Mo2Ru2CAs3 in P3m1 was studied in PET-MAD-S 1.6 (machine-learned potential), where its shear modulus (Hill average) equals 70.03 GPa, its Young's modulus (Hill average) equals 184.3 GPa, its elastic constant C11 equals 231.5 GPa, its elastic constant C12 equals 74.19 GPa, its elastic constant C13 equals 188.5 GPa and its elastic constant C33 equals 349.1 GPa.

MgHfO3 in C2/m was studied in MACE-MPA-0 (machine-learned potential), where its shear modulus (Hill average) equals 52.16 GPa, its Young's modulus (Hill average) equals 137.6 GPa, its Poisson's ratio (Hill average) equals 0.319, its longitudinal speed of sound in a polycrystal equals 5.500 km/s, its transverse speed of sound in a polycrystal equals 2.834 km/s and its elastic Debye temperature equals 403.6 K.

Within PET-OMAD-S (machine-learned potential), La2PtAlGe2 in Imm2 is found to have a shear modulus (Hill average) of 35.45 GPa and a Young's modulus (Hill average) of 92.70 GPa.

K3Co2Cl7 in I4/mmm was studied in PET-OMat-S (machine-learned potential), where its shear modulus (Hill average) equals 11.26 GPa, its Young's modulus (Hill average) equals 29.57 GPa, its elastic constant C11 equals 42.93 GPa, its elastic constant C12 equals 15.74 GPa, its elastic constant C13 equals 19.05 GPa and its elastic constant C33 equals 44.85 GPa.

Si8C7Ge in Pm was studied in PET-OMAD-S (machine-learned potential), where its shear modulus (Hill average) equals 140.9 GPa and its Young's modulus (Hill average) equals 336.8 GPa.

ordered Hg0.625Zn0.375S0.875Se0.125 in P3m1 was studied in PET-OMat-S (machine-learned potential), where its shear modulus (Hill average) equals 19.28 GPa, its Young's modulus (Hill average) equals 51.54 GPa, its elastic constant C11 equals 72.81 GPa, its elastic constant C12 equals 38.54 GPa, its elastic constant C13 equals 38.15 GPa and its elastic constant C33 equals 102.0 GPa.

Within PET-OMAD-S+D3(BJ) (machine-learned potential), ordered InTe0.5Se0.5 in R3m is found to have a shear modulus (Hill average) of 15.48 GPa, a Young's modulus (Hill average) of 40.24 GPa, an elastic constant C11 of 59.82 GPa, an elastic constant C12 of 23.42 GPa, an elastic constant C13 of 20.91 GPa and an elastic constant C33 of 52.47 GPa.

Within PBE+D3(BJ), LiAsF4 in C2/m is found to have a shear modulus (Hill average) of 13.56 GPa, a Young's modulus (Hill average) of 34.14 GPa and a Poisson's ratio (Hill average) of 0.259.

Within GGA-PBE, GaSb is found to have a shear modulus (Hill average) of 28.60 GPa, a Young's modulus (Hill average) of 70.74 GPa, an elastic constant C11 of 72.02 GPa, an elastic constant C12 of 31.21 GPa, an elastic constant C44 of 35.85 GPa and a Poisson's ratio (Hill average) of 0.237. Experimentally, it has a shear modulus of 34.2 GPa (isotropic average of measured elastic constants), a Young's modulus of 85 GPa (polycrystal, 298 K), a C11 of 88.4 GPa (cubic, single crystal), a C12 of 40.33 GPa (298 K, ultrasonic wave velocities), a C44 of 43.24 GPa (single crystal, 293 K, ultrasonic) and a Poisson's ratio of 0.248 (isotropic average of measured elastic constants).

Ti3GaN4 in Pm-3m was studied in PET-OMat-S (machine-learned potential), where its shear modulus (Hill average) equals 127.4 GPa, its Young's modulus (Hill average) equals 326.9 GPa, its elastic constant C11 equals 448.3 GPa, its elastic constant C12 equals 152.2 GPa and its elastic constant C44 equals 115.3 GPa.

ordered Mg0.5Hg1.5SnSe4 in C2 was studied in PET-OMAD-S+D3(BJ) (machine-learned potential), where its shear modulus (Hill average) equals 17.09 GPa, its Young's modulus (Hill average) equals 44.51 GPa, its Poisson's ratio (Hill average) equals 0.302, its longitudinal speed of sound in a polycrystal equals 2.973 km/s, its transverse speed of sound in a polycrystal equals 1.582 km/s and its elastic Debye temperature equals 177.7 K.

Within SevenNet-0 (machine-learned potential), Mg2CuCd in Fm-3m is found to have a shear modulus (Hill average) of 10.45 GPa, a Young's modulus (Hill average) of 29.67 GPa, an elastic constant C11 of 64.38 GPa, an elastic constant C12 of 60.11 GPa, an elastic constant C44 of 25.51 GPa and a Poisson's ratio (Hill average) of 0.420.

Within MACE-MPA-0+D3(BJ) (machine-learned potential), wurtzite ZnS in P6_3mc is found to have a shear modulus (Hill average) of 30.39 GPa, a Young's modulus (Hill average) of 80.64 GPa, an elastic constant C11 of 123.2 GPa, an elastic constant C12 of 64.49 GPa, an elastic constant C13 of 45.16 GPa and an elastic constant C33 of 142.3 GPa. In experiments on it, the shear modulus is 33.3 GPa (single crystal), the Young's modulus is 87.3 GPa (single crystal), the C11 is 124 GPa (single crystal, ultrasonic), the C12 is 59 GPa (single crystal, ultrasonic), the C13 is 50.9 GPa and the C33 is 140.8 GPa.

Sc2Fe3Ga in P6_3/mmc was studied in PET-OMat-S (machine-learned potential), where its shear modulus (Hill average) equals 57.04 GPa, its Young's modulus (Hill average) equals 142.3 GPa, its elastic constant C11 equals 185.5 GPa, its elastic constant C12 equals 54.50 GPa, its elastic constant C13 equals 47.98 GPa and its elastic constant C33 equals 173.2 GPa.

Within GGA-PBE, Pb3SnSeTe3 in P4/mmm is found to have a shear modulus (Hill average) of 24.85 GPa, a Young's modulus (Hill average) of 62.01 GPa, an elastic constant C11 of 73.30 GPa, an elastic constant C12 of 43.75 GPa, an elastic constant C13 of 7.04 GPa and an elastic constant C33 of 106.4 GPa.

Within MACE-MPA-0 (machine-learned potential), ordered Sc0.25In0.5Al0.25N in C2/m is found to have a shear modulus (Hill average) of 105.2 GPa, a Young's modulus (Hill average) of 265.6 GPa, a Poisson's ratio (Hill average) of 0.263, a longitudinal speed of sound in a polycrystal of 7.122 km/s, a transverse speed of sound in a polycrystal of 4.040 km/s and an elastic Debye temperature of 592.1 K.

Within PET-MAD-S 1.6 (machine-learned potential), ScZn3B in Pm-3m is found to have a shear modulus (Hill average) of 7.21 GPa, a Young's modulus (Hill average) of 21.07 GPa, an elastic constant C11 of 98.50 GPa, an elastic constant C12 of 87.83 GPa, an elastic constant C44 of 8.81 GPa and a Poisson's ratio (Hill average) of 0.462.

L12 NbZn3 was studied in PET-OMAD-S (machine-learned potential), where its shear modulus (Hill average) equals 70.76 GPa, its Young's modulus (Hill average) equals 180.4 GPa, its elastic constant C11 equals 204.4 GPa, its elastic constant C12 equals 97.99 GPa, its elastic constant C44 equals 85.65 GPa and its Poisson's ratio (Hill average) equals 0.275.

Ca3VO4 in Pm-3m was studied in PET-OMat-S (machine-learned potential), where its shear modulus (Hill average) equals 75.45 GPa, its Young's modulus (Hill average) equals 185.0 GPa, its Poisson's ratio (Hill average) equals 0.226, its longitudinal speed of sound in a polycrystal equals 7.609 km/s, its transverse speed of sound in a polycrystal equals 4.527 km/s and its elastic Debye temperature equals 630.5 K.

rocksalt BaTe was studied in GGA-PBE, where its shear modulus (Hill average) equals 16.56 GPa, its Young's modulus (Hill average) equals 41.67 GPa, its elastic constant C11 equals 67.02 GPa, its elastic constant C12 equals 9.58 GPa and its elastic constant C44 equals 11.26 GPa.

Mg3O2Se in P-3m1 (in the Mg3O2S lattice) was studied in SevenNet-0 (machine-learned potential), where its shear modulus (Hill average) equals 68.47 GPa, its Young's modulus (Hill average) equals 177.9 GPa, its elastic constant C11 equals 221.1 GPa, its elastic constant C12 equals 116.4 GPa, its elastic constant C13 equals 96.81 GPa and its elastic constant C33 equals 265.0 GPa.

Within PET-OMat-S (machine-learned potential), HfGeO4 in I-4m2 (in the HfTiO4 lattice) is found to have a shear modulus (Hill average) of 60.35 GPa, a Young's modulus (Hill average) of 159.8 GPa, an elastic constant C11 of 264.0 GPa, an elastic constant C12 of 80.58 GPa, an elastic constant C13 of 110.2 GPa and an elastic constant C33 of 229.3 GPa.

Within GFN1-xTB (tight binding), SnSi7 in P-43m is found to have a shear modulus (Hill average) of 39.57 GPa, a Young's modulus (Hill average) of 102.8 GPa, an elastic constant C11 of 124.5 GPa, an elastic constant C12 of 65.48 GPa, an elastic constant C44 of 48.14 GPa and a Poisson's ratio (Hill average) of 0.299.

Within PET-MAD-S 1.6 (machine-learned potential), ordered Sc0.5In0.5N in P4/mmm is found to have a shear modulus (Hill average) of 125.2 GPa, a Young's modulus (Hill average) of 309.2 GPa, an elastic constant C11 of 389.4 GPa, an elastic constant C12 of 75.38 GPa, an elastic constant C13 of 124.8 GPa and an elastic constant C33 of 324.8 GPa.

A15 Ta3Ge in Pm-3n was studied in PET-OMat-S (machine-learned potential), where its shear modulus (Hill average) equals 66.89 GPa, its Young's modulus (Hill average) equals 178.6 GPa, its elastic constant C11 equals 274.2 GPa, its elastic constant C12 equals 133.5 GPa, its elastic constant C44 equals 64.66 GPa and its Poisson's ratio (Hill average) equals 0.335.

Within PET-MAD-S 1.6 (machine-learned potential), YSc3AlN5 in R3m is found to have a shear modulus (Hill average) of 142.2 GPa, a Young's modulus (Hill average) of 342.6 GPa, an elastic constant C11 of 384.0 GPa, an elastic constant C12 of 111.7 GPa, an elastic constant C13 of 79.88 GPa and an elastic constant C33 of 427.2 GPa.

Within PET-OMat-S (machine-learned potential), FePdNi2 in P4/mmm is found to have a shear modulus (Hill average) of 83.75 GPa, a Young's modulus (Hill average) of 215.4 GPa, an elastic constant C11 of 238.3 GPa, an elastic constant C12 of 132.2 GPa, an elastic constant C13 of 133.8 GPa and an elastic constant C33 of 231.4 GPa.

Al2NP in P3m1 was studied in GGA-PBEsol, where its shear modulus (Hill average) equals 55.41 GPa, its Young's modulus (Hill average) equals 143.5 GPa, its elastic constant C11 equals 185.1 GPa, its elastic constant C12 equals 80.55 GPa, its elastic constant C13 equals 68.71 GPa and its elastic constant C33 equals 250.9 GPa.

Within r²SCAN, SrScGeH in P-6m2 is found to have a shear modulus (Hill average) of 31.21 GPa, a Young's modulus (Hill average) of 78.59 GPa, a Poisson's ratio (Hill average) of 0.259, a longitudinal speed of sound in a polycrystal of 4.852 km/s, a transverse speed of sound in a polycrystal of 2.767 km/s and an elastic Debye temperature of 331.9 K.

Janus SnSSe in P3m1 was studied in PBE+D3(BJ), where its shear modulus (Hill average) equals 21.24 GPa, its Young's modulus (Hill average) equals 52.99 GPa, its elastic constant C11 equals 113.0 GPa, its elastic constant C12 equals 30.55 GPa and its elastic constant C13 equals 15.46 GPa.

Within SevenNet-0 (machine-learned potential), ZrZn2Ge in P4/mmm is found to have a shear modulus (Hill average) of 30.87 GPa, a Young's modulus (Hill average) of 84.88 GPa, an elastic constant C11 of 170.0 GPa, an elastic constant C12 of 132.6 GPa, an elastic constant C13 of 87.10 GPa and an elastic constant C33 of 115.8 GPa.

Within PET-MAD-S 1.6 (machine-learned potential), HfTa2C3 in Cmmm is found to have a shear modulus (Hill average) of 151.6 GPa, a Young's modulus (Hill average) of 377.4 GPa, a highest zone-centre vibration of the computed cell of 628.0 cm⁻¹ and an energy relative to the I4/mmm order of 3.050 meV/atom.